First-principles data

Calculations on trigonal ordered Mg₀.₂₅Zn₀.₇₅O in P3m1, No. 156 with PBE+D4 yield a calculated largest gap near E_F of 1.211 eV and a calculated ε(lowest unoccupied) − ε(highest occupied) of 1.211 eV. Experiment gives Mg0.25Zn0.75O (alloy, wurtzite, P63mc) a band gap of 3.8 eV (film, 300 K, optical absorption).
With PBE0, we obtain for monoclinic SnGe₄SiN₈ in C2/m, No. 12 a calculated largest gap near E_F of 3.562 eV and a calculated ε(lowest unoccupied) − ε(highest occupied) of 3.562 eV.
Calculations on the point defect N_O (site 2 of 4) in monoclinic ZrSi₃O₈ in C2, No. 5 (1/16 substitution) with DFT-PBE yield a calculated largest gap near E_F of 3.524 eV and a calculated ε(lowest unoccupied) − ε(highest occupied) of 0.962 eV.
With DFT-HSE06, we obtain for a neutral Al-on-In antisite (site 4 of 4) in In2Al2AsSb3 in Pm (32-atom cell) a calculated largest gap near E_F of 1.033 eV and a calculated ε(lowest unoccupied) − ε(highest occupied) of 1.033 eV.